Computed values

Task: estimate the PBEsol+D3(BJ) result for Cs2AgSbCl6 double perovskite (Fm-3m) (+2% biaxial strain in the (110) plane).
Answer: average volume per atom 28.9 Å3/atom
In experiments on unstrained Cs2AgSbCl6 (Fm-3m), the volume is 30.32 Å³/atom (213 K, diffraction).